Computed values

compound & symmetry & system & theory & remark & result & experimental value \\
\hline
AlAgPtNi & F$\bar{4}$3m, cubic & - & AM05 & - & V/N 13.9 Å³/atom & - \\
GaSb$_{3}$SeTe$_{5}$ & Pm, monoclinic & - & PBE+D3(BJ) & doubtful: the cells may differ in a second way, such as a distortion that only some of them made, so their differences needn't come from the stated change & mean distance to the closest neighbouring atom 2.875 Å; average Ga-site bond length (6 nearest neighbors) 2.942 Å & - \\
PbSnSi$_{2}$O$_{8}$ & Pmmm, orthorhombic & - & HSE06@PBE & - & computed min. direct gap 2.640 eV & - \\
PdFe & P6$_{3}$/mmc, hexagonal & - & SCAN & - & magnetic moment 1.66 μ_B/atom & Fe0.5Pd0.5 (alloy, Fm-3m): saturation moment per atom 1.604 μB \\
SnNiRuSi & Pmn2$_{1}$, orthorhombic & +2.4% biaxial strain in the (100) plane & GGA-PBEsol & - & DOS within ~0.2 eV of E$_{F}$ 0.488 states/eV per atom & - \\
Mo$_{2}$W$_{2}$S$_{7}$Se & Pm, monoclinic & -2.4% biaxial strain in the (001) plane & r2SCAN+D3(BJ) & - & V/N 17.6 Å³/atom & - \\
InAl3N4 & P-6m2 & - & GGA-PBE & - & a 3.461 Å; unit-cell edge length c 8.929 Å; density 4.514 g/cc; mean distance to the closest neighbouring atom 1.998 Å & - \\
Hf6FeGa2 & P-62m & - & r²SCAN & - & DOS within ~0.2 eV of E$_{F}$ 0.964 states/eV per atom & - \\
FeNaO$_{2}$ & C2/m, monoclinic & +2.4% biaxial strain in the (100) plane & HSE & - & magnetic moment 0.00 μ_B/atom & unstrained FeNaO2 (R-3m): saturation moment per atom 1.25 μB (in a saturating field, pulsed-field magnetization to 25 T) \\
GaIn$_{3}$O$_{6}$ & R$\bar{3}$, rhombohedral & - & SevenNet-l3i5 (machine-learned potential) & - & formation energy from the elements -1.60 eV atom⁻¹ & - \\
Mg2SnSiO6 & R3 & - & DFT-LDA & doubtful: it includes the strain energy of another functional's geometry & formation energy from the elements -2.85 eV atom⁻¹ & - \\
TiHfPb$_{2}$O$_{6}$ & P2$_{1}$/c, monoclinic & - & GGA-PBEsol & - & V/N 12.9 Å³/atom & - \\
GeSb$_{2}$S$_{4}$ & - & 2D sheet & MS2 & - & computed min. direct gap 0.436 eV & - \\
Al$_{2}$AsSb & P3m1, trigonal & - & HSE & - & computed min. direct gap 1.238 eV & - \\
CoRb$_{2}$Se$_{2}$ & Ibam, orthorhombic & - & GGA-PBEsol & not the ground state & formation energy from the elements -0.69 eV atom⁻¹ & - \\
GeO$_{2}$ & P6$_{4}$22, hexagonal & on the lattice of TiO2 & GGA-PBEsol & without LO-TO splitting & ω$_{max}$(Γ) 822 1/cm & unstrained GeO2 (rutile-type, P42/mnm): highest zone-centre phonon 873 cm⁻¹ (300 K, micro-Raman spectroscopy) \\
rhombohedral CePbAl2O6 & No. 155 & -3.6% biaxial strain in the (0001) plane & GGA-PBE & - & directional harmonic mean hole mass ⟨1/m$_{h}$*⟩⁻¹ 1.608 mₑ; average in-plane stress (tensile positive) -16.47 GPa & - \\
Co$_{9}$Ta$_{2}$Ti & P4/mmm, tetragonal & at 5 GPa & LAK & - & DOS within ~0.4 eV of E$_{F}$ 0.730 states/eV per atom & - \\
WTi & Cmmm, orthorhombic & +2% biaxial strain in the (010) plane & PET-OMAD-S (machine-learned potential) & - & V/N 15.9 Å³/atom & - \\
MoW$_{3}$S$_{3}$Se$_{5}$ & P3m1, trigonal & -3% uniaxial strain along [11-20] & PBE+D3(BJ) & - & ΔE vs. the undeformed cell 12.11 meV atom⁻¹; σ (uniaxial, tension positive) -7.013 GPa & - \\
hcp Mg & P63/mmc & -2.4% biaxial strain in the (11-20) plane & r²SCAN & - & V/N 21.7 Å³/atom & unstrained Mg (P63/mmc): volume 23.79 Å³/atom (diffraction) \\
PdKCsBr$_{4}$ & Pmmm, orthorhombic & - & r²SCAN & - & computed energy band gap 1.49 eV & - \\
Al$_{2}$GaIn$_{2}$P$_{5}$ & R3m, rhombohedral & +1.2% uniaxial strain along [1-100] & r²SCAN & - & ΔE vs. the undeformed cell 1.166 meV atom⁻¹; σ (uniaxial, tension positive) 1.387 GPa & - \\
zinc-blende GaN & F-43m & +1.5% uniaxial strain along [111] & HSE06@PBE & - & computed min. direct gap 2.628 eV & unstrained GaN (zinc-blende, F-43m): band gap 3.27 eV (approximate value) \\